At the PBEsol level, NV3 (P6322, No. 182) (fixed Co3N cell) shows a density of states within about 0.2 eV of the Fermi energy of 0.983 states/eV per atom.
According to AM05, BaCd2O3 (Immm, No. 71) has a frequency of the lowest Γ-point optical mode (negative values denote imaginary frequencies) of -173.2 1/cm.
According to r²SCAN, BaS2Sc2Se2 (Cccm, No. 66) has an average ε∞ of 4.868 and a direction-averaged n(0) of 2.206.
According to BEEF-vdW, S5SeSn2V (P3m1, No. 156) (remark: doubtful: it relaxed to a cell whose proportions differ from the given one's by over 8%) has a volume of 24 Å^3/atom.
According to r²SCAN, BaPtSb (P-6m2, No. 187) has a mass per unit volume of 8.426 g/cm³, a mean NN distance of 2.966 Å, a unit-cell parameter a of 4.575 Å, a lattice constant c of 4.938 Å and a ⟨d⟩ from the Sb site to its 3 NNs of 2.641 Å. Experiment gives it a = 4.535, c = 4.884 Å.
According to PBEsol, SrAuZn2Ga (Imm2) (on the lattice of SrCuZn2Ga) has a density of states within about 0.2 eV of the Fermi energy of 0.462 states/eV per atom, an orientationally averaged unscreened plasma frequency of 5.676 eV and a ρ × λ (directional average) of 11.92 10⁻¹⁶ Ω m².
At the PET-OMat-S (machine-learned potential) level, Al2In2P3Sb (R3m, No. 160) (under biaxial strain of +2% in the (11-20) plane, other dimensions fixed) shows a strain energy of 8.720 meV/atom and a direction-averaged in-plane stress σip (positive for tension) of 2.615 GPa.
According to HSE06, Al2CuPt (P-6m2, No. 187) (remark: without LO-TO splitting) has an ω_max(Γ) of 345 1/cm.